DFT results

Crystal; Space group; System; Theory; Remark; Result; expt.
wolframite InTaO4; P2/c, monoclinic; uniaxially strained by -2% along [100]; DFT-PBEsol; doubtful; hole effective mass (harmonic mean over directions) 2.072 m_e; -
Co2AgPd; P21/m; -; PET-OMat-S (machine-learned potential); without LO-TO splitting; highest-frequency Γ mode without LO–TO splitting 267 cm⁻¹; -
TaMnNi6; P4/mmm, tetragonal; -; DFT-PBEsol; -; magnetic moment 0.54 Bohr magnetons per atom; -
VRu3; Pm-3m, cubic; -; PBEsol+DMFT; -; "maximum long-time d-shell magnetic moment in the paramagnetic phase 0.147 Bohr magnetons; maximum instantaneous local moment of a d shell 1.836 Bohr magnetons; ratio of the quasiparticle effective mass to the band mass 1.227"; -
Fr4CuBr3; Cmmm, orthorhombic; -; SCAN0; -; "onset energy of strong light absorption (abs. coeff. 10/μm) 3.779 eV; spectral reflectance at 589 nm 7.736 %; refractive index at 589 nm 1.771; Im(ñ) at 589 nm 0.000; refractive index at 193 nm 1.649; Im(ñ) at 193 nm 0.348"; -
K2MgH4; I4/mmm, tetragonal; -; SevenNet-0 (machine-learned potential); -; "stiffness matrix element C44 18.61 GPa; Poisson's ratio (Hill) 0.235; isotropic aggregate VP 5.848 km s⁻¹; shear sound speed (polycrystalline) 3.442 km s⁻¹; Debye temperature from elastic constants 451.1 K"; -
Cd2HgZnS4; Pm, monoclinic; +3% equibiaxial strain in (001), other strain components zero; DFT-PBEsol; -; electron band mass 0.08 m_e; -
CdInAsTe; R3m; -; DFT-r2SCAN; -; frequency of the lowest Γ-point optical mode (negative values denote imaginary frequencies) 34.71 cm⁻¹; -
TiCo6Al6; Immm, orthorhombic; -; PET-OMat-S (machine-learned potential); -; frequency of the lowest Γ-point optical mode (negative values denote imaginary frequencies) 64.92 cm⁻¹; -
MnFe3; P4/mmm; -; DFT (LDA); -; "electronic density of states near the Fermi level (within about 0.2 eV) 1.120 states/eV per atom; average vF 2.384 10⁵ m/s; DOS spin polarization near EF 40.34 %; largest single-site spin moment (m_max) 2.221 Bohr magnetons"; -
InYSe2; Cccm; -; DFT-r2SCAN; -; calculated band gap 0.00 eV; -
MoSSe; P3m1, trigonal; -; MGGAC; -; calculated band gap 0.58 eV; MoSSe (Janus 1H monolayer, P3m1): optical gap = 1.75 eV (monolayer, 77 K, photoluminescence)
C2H2N4O12; P21/c; -; DFT-r2SCAN; doubtful; hole effective mass (harmonic mean over directions) 4.001 m_e; -
Sr3Ag2Zn2P4; P-3m1, trigonal; -2.4% biaxial strain parallel to (10-10); vdW-DF-cx; -; electronic density of states near the Fermi level (within about 0.4 eV) 0.069 states/eV per atom; -
CaTaNO2; P4mm, tetragonal; -; DFT-r2SCAN; -; formation energy from the elements -2.58 eV per atom; -
C22H12Se4; P-1, triclinic; -; PET-OMat-S+D3(BJ) (machine-learned potential); without LO-TO splitting; highest-frequency Γ mode without LO–TO splitting 3133 cm⁻¹; -
Ba2MgS2Br2; I4/mmm; +1.2% biaxial strain in the (001) plane; r²SCAN+D4; -; avg. in-plane stress (+ = tension) 1.053 GPa; -
Pb2CSn; Ama2, orthorhombic; +1.5% equibiaxial strain in (001), other strain components zero; DFT-HSE06; -; calculated band gap 0.00 eV; -
Ca2Si3O8; C2/m, monoclinic; +0.5% biaxial strain parallel to (001); DFT-HSE06; -; "longest Ca–neighbour distance in the first coordination sphere 2.477 Å; (001) out-of-plane strain -0.425 %"; -
Cd3HgSeS3; Ima2; -; MACE-MPA-0 (machine-learned potential); -; K0 47 GPa; -
K2AgRhCl6; Fm-3m, cubic; -; DFT-r2SCAN; -; hole effective mass (harmonic mean over directions) 2.496 m_e; -
CoPt6Sn; P4/mmm; +2% biaxial strain in the (001) plane; DFT (LDA); -; calculated band gap 0.00 eV; -
CrPt4CoP; P4/mmm, tetragonal; -; PET-OMat-S (machine-learned potential); -; "stiffness matrix element C44 62.91 GPa; Poisson's ratio (Hill) 0.319; isotropic aggregate VP 4.390 km s⁻¹; shear sound speed (polycrystalline) 2.261 km s⁻¹; Debye temperature from elastic constants 308.1 K"; -
YPt2Ni; P4/mmm; -; r²SCAN+SOC; -; "electronic density of states near the Fermi level (within about 0.2 eV) 0.612 states/eV per atom; largest single-site spin moment (m_max) 0.482 Bohr magnetons; magnitude of the largest atomic orbital magnetic moment 0.024 Bohr magnetons"; -